First-principles data

[HSEsol] Ag16Ca7PdTe16 (C2/m): volume = 26.2 Å³/atom
[r2SCANh] FeSi-type osmium monosilicide (P2_13): volume = 13.3 Å³/atom [lab value: volume 13.22 Å³/atom (diffraction)]
[r²SCAN] Hf6NSc (C2/c): volume = 20.1 Å³/atom
[HSE06] gadolinium scandate (Pnma): volume = 12.5 Å³/atom [lab value: volume 12.47 Å³/atom (diffraction)]
[r²SCAN] Y2Rh3Ga (R-3m): volume = 17.7 Å³/atom
[r2SCAN+rVV10] SnTe3 (P4/mmm): volume = 31.8 Å³/atom
[r²SCAN] O5PbTi2 (Pmmn): volume = 13.8 Å³/atom
[HSE06] BiMn2O6 (P-31m): volume = 11.0 Å³/atom
[r²SCAN] zirconium molybdate (P-3m1): volume = 16.7 Å³/atom [lab value: ZrMo2O8 (C2/c): volume 13.00 Å³/atom (diffraction)]
[r2SCAN+rVV10] simple cubic barium bismuthate: volume = 16.5 Å³/atom [lab value: BaBiO3 (C2/m): volume 16.42 Å³/atom (diffraction)]
[r²SCAN] AlAuTi (P6_3/mmc): volume = 16.4 Å³/atom
[LDA] Hf3Ni2Si3 (Cmcm): volume = 14.5 Å³/atom [lab value: volume 15.35 Å³/atom (diffraction)]
[r²SCAN] Al6HfLi (P4/mmm): volume = 16.4 Å³/atom
[r²SCAN] Nb13Sn3 (Pmmm), no spin: volume = 18.6 Å³/atom
[r2SCAN+rVV10] Cu2CdSiTe4 (Pmn21): volume = 27.6 Å³/atom
[r²SCAN] ordered Zr0.5Ti0.5As (P6_3mc): volume = 18.9 Å³/atom